HgCdTe2 in No. 8 / r2SCAN+rVV10 (remark: without LO-TO splitting) / highest optical phonon frequency at Γ 151 1/cm
SrZrV2O8 in No. 164 / r²SCAN (remark: has imaginary modes; without LO-TO splitting) / highest optical phonon frequency at Γ 981 1/cm
Gd2OSe2 in Pnma / r²SCAN (remark: without LO-TO splitting) / highest optical phonon frequency at Γ 481 1/cm
Pa(SeO3)2F in No. 15 / r²SCAN (remark: has imaginary modes; without LO-TO splitting) / highest optical phonon frequency at Γ 902 1/cm
YbAgO2 in No. 166 / r²SCAN (remark: without LO-TO splitting) / highest optical phonon frequency at Γ 606 1/cm
CoPt3O6 in No. 65 / r2SCAN+U (remark: without LO-TO splitting) / highest optical phonon frequency at Γ 737 1/cm
CuSbTeO6 in No. 163 / PBEsol+U (remark: without LO-TO splitting) / highest optical phonon frequency at Γ 652 1/cm
Ca2AsI in No. 166 / r2SCAN+rVV10 (remark: without LO-TO splitting) / highest optical phonon frequency at Γ 236 1/cm
Mg(HSeO3)2 in P21/c / r²SCAN (remark: without LO-TO splitting) / highest optical phonon frequency at Γ 2946 1/cm
tricopper silicide in No. 139 / r²SCAN (remark: without LO-TO splitting) / highest optical phonon frequency at Γ 282 1/cm
MgNiPdF6 in P42nm / r2SCAN+U (remark: without LO-TO splitting) / highest optical phonon frequency at Γ 529 1/cm
CdO in P3m1 / r²SCAN (remark: without LO-TO splitting) / highest optical phonon frequency at Γ 458 1/cm; vs measured: CdO (rocksalt, Fm-3m): highest zone-centre phonon = 262 cm⁻¹ (infrared measurements)
Ca5Mn4O9 in No. 8 / r2SCAN+U (remark: without LO-TO splitting) / highest optical phonon frequency at Γ 540 1/cm
γ-selenium dioxide in No. 26 / r2SCAN+rVV10 (remark: without LO-TO splitting) / highest optical phonon frequency at Γ 934 1/cm
BaLa2Se4 in No. 63 / r2SCAN+rVV10 (remark: without LO-TO splitting) / highest optical phonon frequency at Γ 206 1/cm
RbLuS2 in No. 166 / r2SCAN+rVV10 (remark: without LO-TO splitting) / highest optical phonon frequency at Γ 290 1/cm
Tl3SbS4 in No. 2 / r2SCAN+rVV10 (remark: without LO-TO splitting) / highest optical phonon frequency at Γ 369 1/cm
MnTa4S8 in No. 194 / r²SCAN (remark: without LO-TO splitting) / highest optical phonon frequency at Γ 393 1/cm
GaV2O6 in No. 8 / r2SCAN+U (remark: has imaginary modes; without LO-TO splitting) / highest optical phonon frequency at Γ 989 1/cm
strontium dithionate in No. 146 / r2SCAN+rVV10 (remark: without LO-TO splitting) / highest optical phonon frequency at Γ 1229 1/cm
ZrTi2Ni9 in No. 166 / r²SCAN (remark: without LO-TO splitting) / highest optical phonon frequency at Γ 292 1/cm
Ca2TaN3 in No. 36 / r²SCAN (remark: without LO-TO splitting) / highest optical phonon frequency at Γ 854 1/cm
H9Si3N in No. 2 / r2SCAN+rVV10 (remark: without LO-TO splitting) / highest optical phonon frequency at Γ 2232 1/cm
Sr2Cu2ZnO2S2 in No. 139 / r²SCAN (remark: without LO-TO splitting) / highest optical phonon frequency at Γ 548 1/cm